Simulation summary

[optB88-vdW] Al4Ga3AgCa2 (space group P-4m2): density of states N(E) averaged over approximately EF ± 0.4 eV = 0.284 states/eV per atom
[GGA-PBEsol] Al5Ni4Co (110) surface (space group C2/m), t_film = 7.6 Å: density of states N(E) averaged over approximately EF ± 0.2 eV = 0.507 states/eV per atom
[HSE] Ni5Pt4Ir (space group P4/mmm) (remark: doubtful: it includes the strain energy of another functional's geometry): formation energy from the elements = -0.26 eV atom⁻¹
[r2SCAN+D3(BJ)] Sn2GeS3Se3 (space group P3m1), neutral Ge-on-Sn antisite (site 2 of 2), 36-atom cell, from the pure elements: formation energy E_f = 0.86 eV
[GGA-PBEsol] Ga7Pt4Sr3 (space group P-1): unit-cell parameter a = 4.360 Å, cell length b = 8.287 Å, lattice constant c = 8.537 Å
[r²SCAN] Al5Mo (space group R-3c), tungsten dopant on a molybdenum site (W_Mo), substitution level 1/8: unit-cell parameter a = 4.904 Å, lattice constant c = 26.20 Å, doped-site bond distance d_avg, averaged over the 12 nearest neighbours = 2.772 Å, change in average atomic volume = -0.028 %
[DFT-LDA] Sn3Ge3Si8 (space group R3m), neutral vacant germanium site (Va_Ge) (site 2 of 3), 42-atom cell, μi = μi(pure element) (remark: doubtful: it includes the strain energy of another functional's geometry): formation energy E_f = 2.07 eV
[EAM (force field)] Pt3NiPd8Co4 (space group R3m): Voigt–Reuss–Hill shear modulus = 63.15 GPa, E_VRH = 172.4 GPa, single-crystal elastic constant C11 = 323.9 GPa, single-crystal elastic constant C12 = 175.0 GPa, single-crystal elastic constant C13 = 152.4 GPa, single-crystal elastic constant C33 = 314.5 GPa
[r2SCAN+SOC] In3Cu2 (space group P-3m1): density of states N(E) averaged over approximately EF ± 0.4 eV = 0.334 states/eV per atom
[HSE] AgAuZrMg (space group F-43m), neutral silver antisite on the magnesium site (Ag_Mg), 32 atoms/cell: density of states N(E) averaged over approximately EF ± 0.4 eV = 0.423 states/eV per atom
[r²SCAN] AlCo2Zr2 (100) surface (space group P4/mbm), t_film = 10.3 Å: density of states N(E) averaged over approximately EF ± 0.2 eV = 0.789 states/eV per atom
[r2SCAN+D3(BJ)] WCa3O6 (space group R-3), tantalum dopant on a tungsten site (Ta_W) (site 1 of 2), substitution level 1/4: theoretical largest Eg near the Fermi energy = 3.859 eV, theoretical energy gap between occupied and unoccupied states = 0.000 eV [measured: undoped WCa3O6 (P21/c): band gap = 3.6 eV (powder, diffuse reflectance)]
[GGA-PBEsol] CsCO3 (space group R-3c), neutral vacant oxygen site (Va_O), 40 atoms/cell (remark: doubtful): net spin magnetisation per cell = 6 μB
[PET-MAD-S 1.6 (machine-learned potential)] InAl4GaP3Sb3 (space group Pm): Voigt–Reuss–Hill shear modulus = 33.95 GPa, E_VRH = 85.93 GPa, Γ-point frequency of the computational cell's topmost phonon branch = 421.0 1/cm, ΔE_mix vs. Pmm2 GaAl5P3Sb3 and Pmm2 GaIn5P3Sb3 = 7.345 meV atom⁻¹, Poisson's ratio (Hill) = 0.266, Vickers hardness predicted by an empirical model = 5.126 GPa
[HSE06+D3(BJ)] Mo2W3S5Se5 (space group Cm), 2D form, 1-layer-thick film: theoretical band-gap energy = 2.07 eV
[GGA-PBEsol] Ba2FeNbO6 (space group Fm-3m) (remark: not the ground state): highest spin moment of any atom = 3.971 μB
[r²SCAN] Ag4Cu3 (space group R-3m), neutral Ag vacancy (next to 9 Ag and 3 Cu), 28-atom cell: mean outward relaxation of the nearest neighbours around the defect = -0.027 Å, largest displacement of a host atom = 0.059 Å
[DFT-LDA] AgInSnTe4 (space group I-4), Nb substituting for Sn, 1 in 5 (remark: doubtful: the moment doesn't fit the electron count, so bands are partly filled on this k-mesh): net spin magnetisation per cell = 0.858 μB, highest spin moment of any atom = 0.451 μB
[HSE] Sc4FeCo3, (100) film, about 9 Å thick ({110} on the underlying cubic axes) (remark: doubtful): workfunction = 4.15 eV
[r²SCAN] MgAg2SiTe2S2 (space group C2): Debye temperature from elastic wave velocities = 204.0 K
[HSE] Co2PtPd (space group P4/nmm), (100) surface, 8.0 Å film: theoretical band-gap energy = 0.00 eV
[rev-vdW-DF2] SnGeSTe (space group Pm): orientationally averaged effective hole mass (harmonic average) = 0.228 m_e
[HSE] ZnPtSrBa (11-20) surface (space group R3m), t_film = 8.9 Å: workfunction = 2.64 eV
[GGA-PBEsol] AuIrV6 (space group Pm-3): density of states N(E) averaged over approximately EF ± 0.4 eV = 1.065 states/eV per atom